{"formula": "tetragonal PbVO3", "sg": "#99", "case": "spins alternating (001) planes", "lab value": "PbVO3 (P4mm): volume 13.53 Å³/atom (300 K, diffraction)", "xc": "PBEsol", "average volume per atom [A^3/atom]": 13}
{"formula": "CoIn3", "sg": "P42/mnm", "case": "+0.75% biaxial strain in the (001) plane", "xc": "AM05", "calculated electronic band gap [eV]": 0.0}